Computed values

| Formula | Symmetry | Case | Theory | Remark | Maximum zone-center phonon frequency (no LO-TO splitting) [1/cm] | experiment |
|---|---|---|---|---|---|---|
| cubic Cu3HgC | Pm-3m | +1.2% (001) biaxial strain | MACE-MPA-0 (machine-learned potential) | without LO-TO splitting | 458 | - |
| hexagonal ZrTi2 | P6/mmm | +1% (0001) biaxial strain | DFT (PBEsol) | without LO-TO splitting | 189 | - |
| tetragonal TiO2 | P4_2/nmc | 8 GPa | DFT (PBEsol) | without LO-TO splitting | 715 | TiO2 (rutile, P42/mnm) at ambient pressure: highest zone-centre phonon 826 cm⁻¹ (Raman) |
| tetragonal CoFeN2 | P-4m2 | - | PET-OMat-S (machine-learned potential) | without LO-TO splitting | 611 | - |